Simulation summary

LaTiFe4Si4 (space group C2/m), +3% uniaxial strain along [010] | DFT-PBE | length of lattice vector a: 10.10 Å | b lattice parameter: 4.049 Å | c-axis lattice parameter: 7.771 Å | D_calc: 5.879 g/cm³ | mean nearest-neighbour distance: 2.373 Å | shortest center-to-vertex distance in the Si coordination polyhedron: 2.195 Å
ordered Sc0.5Al0.5N (space group #156), uniaxial strain ∥ [0001]: -0.75% | DFT-PBEsol | E(ε) − E(0): 0.173 meV per atom | stress along the uniaxial loading direction (positive for tension): -0.569 GPa
HfSe2, sheet | DFT (r2SCAN) | CBM depth below vacuum: 4.91 eV
B4 ZnO | PBEsol+U | lowest zone-center optical phonon frequency (negative if imaginary): 97.45 1/cm
Sr2Ag5Zn5 (space group #183), +1.5% biaxial strain parallel to (0001), zero out-of-plane strain | DFT-PBE (remark: doubtful) | electronic density of states near the Fermi level (within about 0.4 eV): 0.480 states/eV per atom | E(ε) − E(0): 3.073 meV per atom
Ba (space group Fm-3m) | DFT-PBEsol | electronic density of states near the Fermi level (within about 0.2 eV): 1.636 states/eV per atom | mean Fermi velocity ⟨v_F⟩: 3.182 10⁵ m/s | G_H: 4.74 GPa | E_Hill: 12.03 GPa | elastic constant C11: 10.26 GPa | elastic constant C12: 7.82 GPa; vs experimental value: Ba (Im-3m): shear modulus = 4.8 GPa; Ba (bcc, Im-3m): Young's modulus = 13 GPa
Zn2SSe (space group F-43m) | DFT-PBE | energy difference ΔE with respect to the R3m ordered configuration: 0.096 meV per atom
IrPtNiAl3 (space group #99) | DFT (LDA) | formation energy: -0.85 eV per atom
Ga7N2P3As2 (space group Cm) | DFT (LDA) | direction-averaged hole mass m_h (harmonic mean): 0.130 m_0
La2Zn17 (space group #166) | r2SCAN+SOC (remark: doubtful: it includes the strain energy of another functional's geometry) | formation energy: -0.29 eV per atom; vs experimental value: formation enthalpy = -473.2 kJ/mol (powder, 298 K, solution calorimetry in liquid tin)
HfZrGeSiO8 (space group #82) | PET-MAD-S 1.6 (machine-learned potential) | V/N: 10.1 Å3/atom
ordered Ge1.5Si1.5N4 (space group #6), uniaxial strain ∥ [100]: -0.75% | HSE06@PBE | theoretical smallest direct gap: 4.950 eV
LiInO2 (space group #166) | DFT-PBEsol | V/N: 10.9 Å3/atom
MnP-type PtGe (space group Pnma), +2% uniaxial strain along [010] | r2SCAN+rVV10 | electronic density of states near the Fermi level (within about 0.2 eV): 0.259 states/eV per atom
TaWNbP3 (space group #8) | DFT-PBEsol | V/N: 15.1 Å3/atom
Sc2GaAlO6 (space group R3) | DFT-PBEsol | D_calc: 4.548 g/cm³ | mean nearest-neighbour distance: 1.956 Å | length of lattice vector a: 5.102 Å | c-axis lattice parameter: 13.73 Å | average of the 6 shortest interatomic distances from the Sc site: 2.104 Å